Calculated properties

HSE06 hybrid DFT run on NaLu2HF6 (space group C2) finished: net spin moment = 0.00 Bohr magnetons per atom
r2SCAN meta-GGA run on Pd2Sb (space group No. 129), non-spin-polarized finished: V/N = 17.9 Å^3/atom
HSE06 hybrid DFT run on pseudobrookite MgTi2O5 finished: calculated minimum vertical gap between the valence and conduction bands = 4.53 eV [experimental value: band gap = 3.4 eV (pseudobrookite)]
r2SCAN meta-GGA run on NiAs-type VP, non-spin-polarized finished: V/N = 13.3 Å^3/atom [experimental value: VP (P63/mmc): volume = 13.62 Å³/atom (diffraction)]
HSE06 hybrid DFT run on YZnAsO (space group No. 129) finished: calculated minimum vertical gap between the valence and conduction bands = 1.81 eV [experimental value: band gap = 1.9 eV (optical)]
r²SCAN+rVV10 run on Sn2OF2 (space group No. 12) finished: calculated electronic band gap = 2.62 eV
HSE06 hybrid DFT run on βII-Li2ZnSiO4 finished: calculated minimum vertical gap between the valence and conduction bands = 5.91 eV
r²SCAN+rVV10 run on EuIBr (space group No. 156) finished: calculated electronic band gap = 1.06 eV
r²SCAN+rVV10 run on BiCdO2Cl (space group Amm2) finished: net spin moment = 0.00 Bohr magnetons per atom
r2SCAN meta-GGA run on LiLa2NbO6 (space group No. 148) finished: V/N = 12.6 Å^3/atom
r2SCAN meta-GGA run on Pd5PtCu2 (space group P4/nmm) finished: ΔE_f = -0.07 eV per atom
r²SCAN's bands with HSE06's correction to the gap (with spin-orbit coupling) run on KAgAu2Se2 (space group No. 12), temperature: 300, doping: 20 finished: calculated E_g with SOC (negative values indicate band overlap) = 1.97 eV
r²SCAN+U run on NiMn(BO3)2 (space group R-3) finished: ΔE_f = -2.15 eV per atom
GGA-PBE run on LaGdFeGe2 (space group No. 12) finished: highest magnetic moment on any atom = 7.11 μB, magnetization = 0.00 T, magnitude of the spin polarisation P at the Fermi energy = 0.0 %, magnetic energy difference ΔE = E_other − E_FM (lowest-energy other order) = -57.3 meV per magnetic atom
r2SCAN meta-GGA run on Y4AsP2 (space group No. 139) finished: V/N = 25.8 Å^3/atom
r2SCAN meta-GGA run on La9Mg5Al2 (space group No. 123) finished: highest magnetic moment on any atom = 0.50 μB, magnetization = 0.00 T, magnitude of the spin polarisation P at the Fermi energy = 0.0 %, magnetic energy difference ΔE = E_other − E_FM (lowest-energy other order) = -18.5 meV per magnetic atom
r2SCAN meta-GGA run on SrAgGe (space group No. 194), non-spin-polarized finished: ΔE_f = -0.45 eV per atom
AFQMC on cohesion (with the RPA's size correction) run on alpha-Al2O3 (space group R-3c) finished: auxiliary-field QMC cohesive energy E_coh = 6.46 eV per atom, proportion of the cohesion energy arising from correlation effects = 30 % [experimental value: cohesive energy = 731 kcal/mol (corundum)]
r2SCAN meta-GGA run on TlCu2VO4 (space group P42/nmc) finished: ρ_calc = 5.44 g/cc, E_hull (compound itself excluded from the hull) = 27 meV per atom, cohesive energy E_c = 4.72 eV per atom
r2SCAN meta-GGA run on LiSc2Ge2 (space group No. 127) finished: V/N = 18.7 Å^3/atom
GGA-PBE run on TaNiAl (space group No. 216) finished: ρ_calc = 9.20 g/cc, E_hull (compound itself excluded from the hull) = 105 meV per atom, cohesive energy E_c = 5.79 eV per atom
r2SCAN meta-GGA run on BeCN2 (space group No. 36) finished: ρ_calc = 2.70 g/cc, cohesive energy E_c = 5.84 eV per atom
r²SCAN+rVV10 run on Rb2Tl2In (space group No. 42) finished: ρ_calc = 6.08 g/cc, E_hull (compound itself excluded from the hull) = 28 meV per atom, cohesive energy E_c = 1.98 eV per atom, density of states at the Fermi level = 0.06 per eV per atom
r²SCAN+rVV10 run on BaSb (space group P63/mmc) finished: ρ_calc = 5.05 g/cc, E_hull (compound itself excluded from the hull) = 22 meV per atom, cohesive energy E_c = 3.71 eV per atom
r2SCAN meta-GGA run on CaWN2 (space group No. 194) finished: V/N = 11.2 Å^3/atom
r2SCAN meta-GGA run on rhombohedral Y2Co17 finished: highest magnetic moment on any atom = 1.96 μB, magnetization = 1.40 T, magnitude of the spin polarisation P at the Fermi energy = 65 %, magnetic energy difference ΔE = E_other − E_FM (lowest-energy other order) = 100 meV per magnetic atom [experimental value: saturation magnetisation = 1.26 T (Th2Zn17 type)]
r2SCAN meta-GGA run on ScTaO4 (space group I-4m2) finished: net spin moment = 0.00 Bohr magnetons per atom
r²SCAN+rVV10 run on NbMoS2Br2 (space group Imm2) finished: ΔE_f = -1.08 eV per atom
r2SCAN meta-GGA run on KNaCaSn (space group No. 216) finished: ρ_calc = 2.99 g/cc, E_hull (compound itself excluded from the hull) = 35 meV per atom, cohesive energy E_c = 2.18 eV per atom
r²SCAN+rVV10 run on LaAuGa2 (space group No. 63), non-spin-polarized finished: shear modulus G = 45.7 GPa, modulus of elasticity in tension = 118 GPa
r²SCAN+rVV10 run on BaRh3O6 (space group Cmcm) finished: V/N = 14.6 Å^3/atom
r²SCAN+U run on CsFeO2 (space group No. 62) finished: magnetic energy difference ΔE = E_other − E_FM (lowest-energy other order) = -360 meV per magnetic atom